Simulation summary

ordered Cd0.5Zn0.5S [P3m1, #156], neutral S vacancy (next to 3 Cd and 1 Zn), 36-atom cell by HSEsol -> calculated max. energy gap near EF 2.801 eV, calculated energy gap between occupied and unoccupied states 2.801 eV
Sc4AlInN6 [C2/m] by DFT-HSE06 -> calculated max. energy gap near EF 2.009 eV, calculated energy gap between occupied and unoccupied states 2.009 eV
B3PAs2 [Imm2, #44], S atom occupying an As lattice site, 1 in 10 by DFT-r2SCAN -> calculated max. energy gap near EF 1.298 eV, calculated energy gap between occupied and unoccupied states 0.000 eV
Si2N2O [Cmc21], P substituting for O, 1 in 6 by HSE06@PBE -> calculated max. energy gap near EF 3.220 eV, calculated energy gap between occupied and unoccupied states 2.176 eV, cell spin magnetic moment 1 μ_B, max. atomic spin moment ms 0.295 μ_B
SrS2 (strontium disulfide) [I4/mcm, #140], Br atom occupying a S lattice site, 1 in 16 by DFT-HSE06 (remark: doubtful: a missing or small moment may come from starting with too little spin, or none) -> calculated max. energy gap near EF 1.400 eV, calculated energy gap between occupied and unoccupied states 0.000 eV, cell spin magnetic moment 0.000 μ_B, max. atomic spin moment ms 0.000 μ_B; vs measured: SrS2 (C2/c): band gap = 2.47 eV (nanostructure, diffuse reflectance)
GeBi4Te7 [P-3m1, #164] by r2SCAN+rVV10 -> calculated max. energy gap near EF 0.608 eV, calculated energy gap between occupied and unoccupied states 0.608 eV; vs measured: band gap = 0.21 eV (powder, temperature dependence of resistivity in the intrinsic region)
ordered Ge0.5Sn0.5O2 [Cmmm, #65], In atom occupying a Ge lattice site, 1 in 4 by PW91 -> calculated max. energy gap near EF 0.846 eV, calculated energy gap between occupied and unoccupied states 0.000 eV
In2Ga5AlSe8 [P3m1], Hg substituting for Ga (site 5 of 5), 1 in 20 by HSEsol -> calculated max. energy gap near EF 0.947 eV, calculated energy gap between occupied and unoccupied states 0.000 eV
anti-K2NiF4-type Sr4Sb2O, Bi atom occupying a Sr lattice site (14-fold site), 25% Bi by r2SCAN+D3(BJ) -> calculated max. energy gap near EF 0.449 eV, calculated energy gap between occupied and unoccupied states 0.000 eV
Sr2GaSbO6 [P4/mbm, #127], neutral O vacancy (next to 1 Ga and 1 Sb), 40-atom cell by DFT-PBEsol (remark: doubtful) -> calculated max. energy gap near EF 1.659 eV; vs measured: undoped Sr2GaSbO6 (B-site ordered tetragonal double perovskite, I4/m): band gap = 3.83 eV (powder, 300 K, diffuse reflectance)
In2AlP2As [P3m1, #156], C atom occupying a P lattice site (next to 1 Al and 3 In), 1 in 8 by PBE+D4 -> calculated max. energy gap near EF 0.744 eV, calculated energy gap between occupied and unoccupied states 0.000 eV
ordered ScGa0.5Al0.5O3 [R3, #146], neutral O vacancy (site 2 of 2), 40-atom cell by HSE03 -> calculated max. energy gap near EF 3.658 eV, calculated energy gap between occupied and unoccupied states 3.658 eV
ordered Mg0.75Zn0.25O [P4/mmm, #123], N atom occupying an O lattice site (site 3 of 3), under +1.6% of biaxial strain in the (001) plane, 1 in 16 by HSE03 -> calculated max. energy gap near EF 2.113 eV, calculated energy gap between occupied and unoccupied states 0.898 eV, cell spin magnetic moment 0.998 μ_B, max. atomic spin moment ms 0.379 μ_B
Al2O3 (aluminum(III) oxide) [Pnnm, #58] by PBE+D2 -> calculated max. energy gap near EF 3.392 eV, calculated energy gap between occupied and unoccupied states 3.392 eV; vs measured: Al2O3 (α (sapphire), R-3c): band gap = 8.8 eV
C (carbon), substitutional As dopant in a sheet, 1 in 32 by DFT-PBEsol -> calculated max. energy gap near EF 0.398 eV, calculated energy gap between occupied and unoccupied states 0.017 eV
B1 magnesium monoxide by r2SCAN0 -> calculated max. energy gap near EF 7.819 eV, calculated energy gap between occupied and unoccupied states 7.819 eV; vs measured: band gap = 7.8 eV (rock-salt, approximate)